First-principles data

formula  symmetry  system  experimental value  functional  remark  result
Si3GeS8  I-42m  -  -  MACE-MPA-0+D3(BJ) (machine-learned potential)  -  E$_{form}$ -0.6 eV atom⁻¹
Al1 Ga1 Lu2 O12 W2  P$\bar{3}$  -  -  DFT (PBEsol)  -  volume 11 Å^3/atom
Mo1 Zn6  Fm$\bar{3}$m  -  -  rSCAN  -  average DOS within approximately ±0.2 eV of the Fermi level 0.635 states/eV per atom
Mg1 Se3 Sr2  Immm  -  -  DFT (r2SCAN)  -  volume 28 Å^3/atom
Ge2 Zr1  P6$_{2}$22  -  Ge2 Zr1 (Cmcm): volume 17.78 Å³/atom (diffraction)  SevenNet-0 (machine-learned potential)  -  volume 18 Å^3/atom
P2 Pb1 Zn1  I$\bar{4}$2d  -  -  hybrid DFT (HSE06)  -  calculated minimum direct band gap 0.556 eV
CoPdNi4  Cmmm  -  -  DFT (PBEsol)  -  minimum optical phonon frequency ω$_{min}$ at the Γ point (imaginary modes negative) 156.8 cm⁻¹
H5 K1 Rb4  R$\bar{3}$m  -3% biaxial strain in the (0001) plane  -  AM05  -  calculated minimum direct band gap 2.882 eV
Pt5 Ta1  P2/m  -  -  DFT (PBEsol)  -  volume 15 Å^3/atom
Ga1 N1  R3m  -  Ga1 N1 (P63mc): band gap 3.45 eV (298 K, direct)  hybrid DFT (HSE06)  -  calculated minimum direct band gap 3.120 eV
Si1 Zr2  I4/mcm  -  volume 19.29 Å³/atom (diffraction)  optB86b-vdW  -  volume 19 Å^3/atom
Ta1 W1  Fd$\bar{3}$m  -  -  PET-MAD-S 1.6 (machine-learned potential)  -  volume 17 Å^3/atom
Ge1 Mg4 S5  I4  -  -  hybrid DFT (HSE06)  -  calculated minimum direct band gap 1.969 eV; direction-averaged hole mass m$_{h}$ (harmonic mean) 0.228 m_e
H1 I1 Rb2 Se1  P2$_{1}$/m  -  -  PET-OMAD-S+D3(BJ) (machine-learned potential)  doubtful: it relaxed to a cell whose proportions differ from the given one's by over 8%; without LO-TO splitting  highest-frequency Γ mode without LO–TO splitting 2279 cm⁻¹
NiAs-type MgSe  -  -  -  PET-OMAD-S (machine-learned potential)  -  Voigt–Reuss–Hill shear modulus 33.40 GPa; Hill-averaged Young's modulus 85.02 GPa; elastic constant C$_{11}$ 107.8 GPa; elastic constant C$_{12}$ 44.29 GPa; elastic constant C$_{13}$ 31.02 GPa; elastic constant C$_{33}$ 133.3 GPa
Mo1 N5 Nb4  Amm2  -  -  SCAN+rVV10  doubtful: it includes the strain energy of another functional's geometry  E$_{form}$ -1.2 eV atom⁻¹